## Hf2TiVO8 in P2, -2.4% uniaxial strain along [010]
DFT (PBEsol) results
net magnetic moment: 0.1 μB per atom

## Sr2RuNbO6 in I4/m
DFT (PBEsol) results
net magnetic moment: 0.1 μB per atom

## NaVW2O8 in P2/c, no. 13
r2SCAN meta-GGA results
net magnetic moment: 0.0 μB per atom

## grattarolaite (Fe3PO7), -1.2% biaxial strain in the (0001) plane
DFT-LDA results
remark: not the ground state
net magnetic moment: 1.4 μB per atom

## IrCo in R-3m, no. 166, +2.4% uniaxial strain along [0001]
DFT (PBE) results
net magnetic moment: 0.0 μB per atom

## EuAl2Si2 in P-3m1
DFT (PBE) results
net magnetic moment: 1.4 μB per atom
measured: saturation moment per atom 1.4 μB (single crystal, in a saturating field, 2 K, SQUID magnetisation)

## CoNiMo2O8 in C2/m, no. 12
PBE+U results
net magnetic moment: 0.4 μB per atom

## KMnBi in P4/nmm, no. 129
DFT-LDA results
net magnetic moment: 0.0 μB per atom

## titanium(II) sulfide in F-43m, no. 216
r2SCAN meta-GGA results
net magnetic moment: 0.8 μB per atom

## La3MnAl2O9 in P4/mmm, no. 123
DFT (PBEsol) results
net magnetic moment: 0.3 μB per atom

## CuCoNiO4 in Pnma, no. 62
PBE+U results
net magnetic moment: 0.3 μB per atom

## Fe2RhPt3Ni2 in Cmmm, no. 65
WC results
net magnetic moment: 1.2 μB per atom

## CoGa2O4 in Fd-3m
MS2 results
net magnetic moment: 0.0 μB per atom

## β-cupric pyrophosphate in C2/m, no. 12
revTPSS results
remark: not the ground state
net magnetic moment: 0.2 μB per atom

## PdNi2 in Immm
WC results
net magnetic moment: 0.6 μB per atom

## CoFe in P4/mmm, no. 123
DFT (PBEsol) results
net magnetic moment: 2.0 μB per atom
measured: CoFe (phase not stated): saturation moment per atom 2.4 μB (293 K)

## CsRb2Fe3F9 in P63/mmc, no. 194
PBE+U results
net magnetic moment: 0.0 μB per atom

## KGdSeTe in R3m, +2.25% biaxial strain in the (0001) plane
DFT (PBE) results
net magnetic moment: 1.8 μB per atom

## Fe7Co in Im-3m, no. 229, +2% biaxial strain in the (001) plane, other dimensions held
DFT (PBEsol) results
net magnetic moment: 2.3 μB per atom

## K4FeNi3F12 in Cmmm
PBE+U results
net magnetic moment: 0.1 μB per atom

## Sr2VTaO6 in I4/m, no. 87
PBE+U results
net magnetic moment: 0.0 μB per atom

## MnCl2 in C2/m, +4.5% shear strain between [010] and [100]
PBE0 results
net magnetic moment: 0.0 μB per atom

## Fe in Im-3m, +1.6% biaxial strain in the (001) plane, other dimensions held
DFT (PBEsol) results
net magnetic moment: 2.1 μB per atom
measured: unstrained Fe (bcc, Im-3m): saturation moment per atom 2.2 μB

## Gd2AuSn4 in P-4m2, +2.4% uniaxial strain along [100]
revPBE results
net magnetic moment: 2.0 μB per atom